Calculated properties

molybdenum oxide (Mo13O33) (space group C2) by r²SCAN => ΔE_f -2.08 eV/atom
Zr6O2N (space group Pnnm) by r²SCAN => ΔE_f -1.76 eV/atom
strontium mercury oxide (Sr3HgO) (space group Pm-3m) by r2SCAN+rVV10 => ΔE_f -1.42 eV/atom
sodium cadmium tin sulfide (Na2CdSnS4) (space group Pmn21) by HSE => ΔE_f -0.89 eV/atom
L12 Fe3Pt (space group Pm-3m) by r²SCAN => ΔE_f -0.15 eV/atom
YSc(BO3)2 (space group R-3) by r²SCAN => ΔE_f -3.31 eV/atom
LaMnSbO6 (space group P312) by r²SCAN => ΔE_f -2.43 eV/atom
lanthanum thallium nitride (La2TlN) (space group Cmcm) by r²SCAN => ΔE_f -1.02 eV/atom
Pb4Bi2Se7 (space group R-3m) by r2SCAN+rVV10 => ΔE_f -0.57 eV/atom
calcium phosphide (CaP3) (space group C2/m) by HSE => ΔE_f -0.69 eV/atom
strontium tungsten nitride (SrWN3) (space group P21/c) by HSE => ΔE_f -0.58 eV/atom
Cu2CdSiTeS3 (space group Cm) by r²SCAN => ΔE_f -0.50 eV/atom
scandium nitride (Sc4N3) (space group R-3m) by r²SCAN => ΔE_f -1.88 eV/atom
defect chalcopyrite CdAl2S4 by HSE => ΔE_f -1.12 eV/atom
copper mercury aluminum sulfide (Cu2HgAlS4) (space group I-42m) by r2SCAN+rVV10 => ΔE_f -0.59 eV/atom
GdMoC2 (space group Pnma) by r²SCAN => ΔE_f -0.30 eV/atom
potassium iron oxide (K2Fe4O7) (space group P-31m) by r2SCAN+U => ΔE_f -1.77 eV/atom
RbBa2Bi5 intermetallic (space group Cmc21) by r2SCAN+rVV10 => ΔE_f -0.70 eV/atom
erbium nickel aluminum nitride (Er6Ni12Al18N) (space group Cmmm), treated as non-magnetic by r²SCAN => ΔE_f -0.71 eV/atom
TlAg7B24O40 (space group P1) by r2SCANh => ΔE_f -2.22 eV/atom
L12 FePd3 by r²SCAN => ΔE_f -0.15 eV/atom [measured: formation enthalpy -63.99 kJ/mol (high-temperature direct synthesis calorimetry)]
barium samarium molybdenum oxide (BaSm2Mo4O16) (space group C2/c) by HSE => ΔE_f -2.54 eV/atom
Mg4Zn11BeS16 (space group I-42m) by r²SCAN => ΔE_f -1.15 eV/atom
Ti8C3N2 (space group R-3m) by r²SCAN => ΔE_f -1.18 eV/atom
lutetium gallium niobium oxide (LuGa3Nb12O36) (space group Cm) by r2SCANh => ΔE_f -2.77 eV/atom
Fe4Ni3 (space group I4/mmm) by r²SCAN => ΔE_f -0.08 eV/atom
Ho10SbTe11 (space group P-1), no spin by r2SCAN+rVV10 => ΔE_f -1.60 eV/atom
strontium calcium hafnium oxide (SrCa7Hf12O32) (space group Cm) by r²SCAN => ΔE_f -3.62 eV/atom
Y4HfN5 (space group I4) by r²SCAN => ΔE_f -1.97 eV/atom
Zn2SiO4 (space group R-3) by r²SCAN => ΔE_f -2.26 eV/atom [measured: formation enthalpy -1636.7 kJ/mol (298 K)]
lithium vanadium nitride (LiV2N3) (space group Cmcm) by GGA-PBEsol => ΔE_f -1.06 eV/atom
HfAu4 intermetallic (space group Pnma) by r²SCAN => ΔE_f -0.43 eV/atom